With GGA-PBE, we obtain for NaTiSi2O6 pyroxene in C2/c (-1.5% uniaxial strain along [100]) a cell length a of 9.783 angstrom, a cell length b of 8.889 angstrom, a c-axis lattice parameter of 5.308 angstrom, a calculated density of 3.335 g/cm³, an avg. NN distance rNN of 1.744 angstrom and a smallest first-neighbour distance of titanium of 1.993 angstrom. In experiments on NaTiSi2O6 (C2/c), a = 9.692, b = 8.874, c = 5.301 Å (single crystal, single-crystal X-ray diffraction, on the paper's own axes).